Calculated properties

Task: estimate the PBEsol result for In2Al3As5 [C2] (-0.5% biaxial strain in the (001) plane).
Answer: hole mass (harmonic mean over directions) 0.160 m_e, energy relative to the unstrained cell 0.451 meV/atom and mean in-plane stress, positive in tension -0.570 GPa

Q: What does PBE give for cubic titanium disulfide (+2.25% (001) biaxial strain)?
A: The volume is 20.2 Å³ per atom.
Experimentally, unstrained TiS2 (C2/m) has a volume of 39.12 Å³/atom (diffraction).

Task: estimate the r2SCAN result for trigonal ordered In0.5Ga0.5P [P3m1] (-1.5% (0001) biaxial strain).
Answer: lowest optical phonon at the zone centre (negative if imaginary) 46.94 cm⁻¹

Task: estimate the SevenNet-l3i5 (machine-learned potential) result for monoclinic Ta3WSi2 [C2].
Answer: volume 15.8 Å³ per atom